- h-boron nitride, +1.5% [1-100]/[0001] shear strain: r²SCAN calculated direct band gap 5.254 eV; vs experimental value: BN (hexagonal (h-BN), P63/mmc): smallest direct gap = 6.45 eV (film, doped, 300 K, photocurrent excitation spectroscopy)
- tetragonal BInN2 (I-42d): DD-RSH-CAM calculated direct band gap 3.240 eV
- trigonal Al4P3Sb (P3m1), lattice parameters set to Ga4P3Sb values: HSE06 calculated direct band gap 1.088 eV
- MgHgZn2Te4 (P3m1): TASK calculated direct band gap 1.602 eV
- orthorhombic BaCaSe4Sr2 (Cmmm), +1.5% equibiaxial strain in (010): HSE06 calculated direct band gap 2.967 eV
- Fr2ZnF4 (I4/mmm): HSE06 calculated direct band gap 7.015 eV, G_Hill 12.64 GPa, Young's modulus (Voigt–Reuss–Hill average) 32.47 GPa, C11 49.46 GPa, C12 23.80 GPa, C13 15.24 GPa
- monoclinic HfS5SeSn2 (Cm), -4.5% [001] uniaxial strain, lateral dimensions fixed: r2SCANh calculated direct band gap 1.823 eV
- wurtzite InP (P63mc), -4.5% biaxial strain in the (10-10) plane, other dimensions held: r2SCAN0 calculated direct band gap 2.652 eV; vs experimental value: InP (P63mc): band gap = 1.42 eV (nanostructure, 300 K, photoluminescence)